Simulation summary

Formula	Symmetry	Case	Functional	Remark	Result	observed
RhNaTe2	P-3m1, No. 164	-	r2SCAN	-	harmonic average of the effective mass of holes over crystal directions 0.597 m_0	-
HfCs2F6	P-3m1, No. 164	-	PBEsol	-	static εr 8.9	-
Al7NP6	I-4m2, No. 119	-	PET-OMAD-S (machine-learned potential)	-	Voigt–Reuss–Hill shear modulus 45.45 GPa; VRH-averaged elastic modulus E 117.0 GPa; elastic modulus C11 161.1 GPa; elastic modulus C12 49.36 GPa; elastic modulus C13 72.11 GPa; elastic modulus C33 117.7 GPa	-
bixbyite In2O3	Ia-3, No. 206	-	r2SCAN	without LO-TO splitting	top zone-centre optical mode 620 cm^-1	highest zone-centre phonon = 636 cm⁻¹ (at 10 K, by Raman spectroscopy, on a single crystal)
AuSb	P21/m	-	HSE12s	-	theoretical band gap 0.00 eV	-
Bi2Al5AsSe3	Pmm2, No. 25	-	PBEsol	-	harmonic average of the effective mass of holes over crystal directions 0.237 m_0; Voigt–Reuss–Hill shear modulus 17.84 GPa; VRH-averaged elastic modulus E 45.24 GPa; maximum zone-centre phonon frequency ω_max of the modelled cell 408.8 cm^-1; excess enthalpy over a mechanical mixture of Pmm2 Al5As3Se3 and Pmm2 Al5Bi3Se3 17.86 meV per atom; Poisson's ratio from the Hill-averaged bulk and shear moduli 0.268	-
Pb4PtPd3	Pm, No. 6	-	GAM	doubtful: it includes the strain energy of another functional's geometry	formation energy per atom -0.03 eV atom⁻¹	-
AgAl4Si	I41/amd	-	SevenNet-0 (machine-learned potential)	without LO-TO splitting	top zone-centre optical mode 308 cm^-1	-
VNbS3Te	P3m1, No. 156	-	MS-B86bl	doubtful: it includes the strain energy of another functional's geometry	formation energy per atom -0.77 eV atom⁻¹	-
chalcopyrite CuBSe2	I-42d, No. 122	-	r2SCAN	-	lowest zone-center optical phonon frequency (negative if imaginary) 78.00 cm^-1; average high-frequency dielectric constant 8.838; isotropically averaged refractive index n(λ → ∞) 2.973	-
SnSb2Te4	R-3m, No. 166	(0001) biaxial strain, ε∥ = +2.4%, ε⊥ = 0	LDA	-	strain energy per atom 11.57 meV per atom; mean in-plane stress (negative in compression) 2.340 GPa	-
NiBa	P63/mmc, No. 194	-	r2SCAN	doubtful	Fermi-surface average of vF 2.444 10⁵ m/s	-
Al2CaO4	Cmcm, No. 63	-	r2SCAN	-	volume 9.5 Å³/atom	Al2CaO4 (P21/c): volume = 12.76 Å³/atom (diffraction)
LiSiNO	R3m, No. 160	-	PBEsol	-	electron effective mass m* 0.48 m_0	-
BiAgCu	P63mc, No. 186	-	PBEsol	-	compression modulus 72 GPa	-
Al2Cu4HfY	P-6m2, No. 187	-	r2SCAN	-	formation energy per atom -0.39 eV atom⁻¹	-
SnAu4Sb	P4/mmm, No. 123	-	PET-OMat-S (machine-learned potential)	without LO-TO splitting	top zone-centre optical mode 138 cm^-1	-
Mg3Au3Ge	R-3m	-	LAK	-	DOS within ~0.2 eV of EF 0.325 states/eV per atom	-
Zn3MgSe2Te2	P3m1, No. 156	-	PBEsol	-	elastic modulus C13 31.17 GPa; elastic modulus C33 101.1 GPa; elastic modulus C44 15.87 GPa; Poisson's ratio from the Hill-averaged bulk and shear moduli 0.323; polycrystalline longitudinal sound velocity 3.934 km s⁻¹; polycrystalline shear wave velocity 2.011 km s⁻¹	-
In4La4SeS	C2/m, No. 12	-	PBEsol	-	lowest zone-center optical phonon frequency (negative if imaginary) 54.61 cm^-1	-
Cl	R-3m, No. 166	-	HSE06+BSE	-	ground-state direct-exciton binding energy 3.026 eV; first bright exciton energy EX 2.782 eV	-
In3Ga5P2As6	R3m	at 1 GPa	r2SCAN	-	lowest zone-center optical phonon frequency (negative if imaginary) 27.08 cm^-1	-
Zn2Ge2Bi3As	C2, No. 5	keeping the Zn2Sn2Bi3As lattice	HSEsol+SOC	-	theoretical band gap 0.00 eV	-
Ga2In2Mg4SrBa	Amm2, No. 38	-	r²SCAN+rVV10+SOC	-	volume 26.6 Å³/atom	-
SrI2	P-62m, No. 189	-	LDA	-	formation energy per atom -2.08 eV atom⁻¹	SrI2 (Pbca): formation enthalpy = -135.5 kcal/mol (298 K)
MgSiO3	Ibam, No. 72	-	r²SCAN-L	-	theoretical band gap 4.61 eV	MgSiO3 (enstatite, Pbca): band gap = 8.8 eV (300 K, normal-incidence specular reflectance)
SnCa2S3	Immm, No. 71	-	PBEsol	doubtful	electron effective mass m* 0.48 m_0	-
PdSe2I6	P-1	at 4 GPa	rVV10	-	lowest zone-center optical phonon frequency (negative if imaginary) 36.83 cm^-1	-
B2PAs	P-4m2, No. 115	at 4 gigapascals	PET-MAD-S 1.6 (machine-learned potential)	-	average κL at 300 K 410.5 W/(m K); lattice contribution to the thermal conductivity normal to the c axis at 300 K 439.4 W/(m K); lattice contribution to the c-axis thermal conductivity at 300 K 352.7 W/(m K); isotopically pure lattice thermal conductivity κ_pure at 300 K, averaged over x, y and z 437.5 W/(m K)	-
InLa	Cmcm, No. 63	-	HSE06	-	formation energy per atom -0.63 eV atom⁻¹	-
Sn2Pt	Pnnm, No. 58	-	LAK	-	DOS within ~0.2 eV of EF 0.467 states/eV per atom	-
Cs4FrHBr4	I4/m, No. 87	[100] axis strained uniaxially by +3%	r2SCAN	-	lowest zone-center optical phonon frequency (negative if imaginary) 12.96 cm^-1	-